{"formula": "MgCd2Zn2O5", "sg": "P1", "case": "P1 order", "xc": "HSE06", "volume per atom [A^3/atom]": 13.6}
{"formula": "Mg2InSbO6", "sg": "R3", "case": "-1% uniaxial strain along [0001]", "xc": "HSE06", "volume per atom [A^3/atom]": 11.1}
{"formula": "Ca2Ta2O7", "sg": "Fd-3m", "xc": "vdW-DF2", "volume per atom [A^3/atom]": 13.7, "measured": "volume = 12.67 Å³/atom (diffraction)"}
{"formula": "YCo", "sg": "Cmcm", "case": "-2% uniaxial strain along [100]", "xc": "WC", "volume per atom [A^3/atom]": 19.1}
{"formula": "Hf3SSeTe4", "sg": "No. 156", "case": "at 6 GPa", "xc": "rev-vdW-DF2", "volume per atom [A^3/atom]": 24.2}
{"formula": "Pb5S5SeSn", "sg": "No. 6", "case": "uniaxially strained by -2% along [100]", "xc": "MS-PBEl", "volume per atom [A^3/atom]": 27.1}
{"formula": "RuTi3", "sg": "No. 71", "xc": "r2SCAN", "volume per atom [A^3/atom]": 15.7}
{"formula": "AlC4F2O2", "sg": "No. 2", "xc": "PBEsol", "volume per atom [A^3/atom]": 13.7}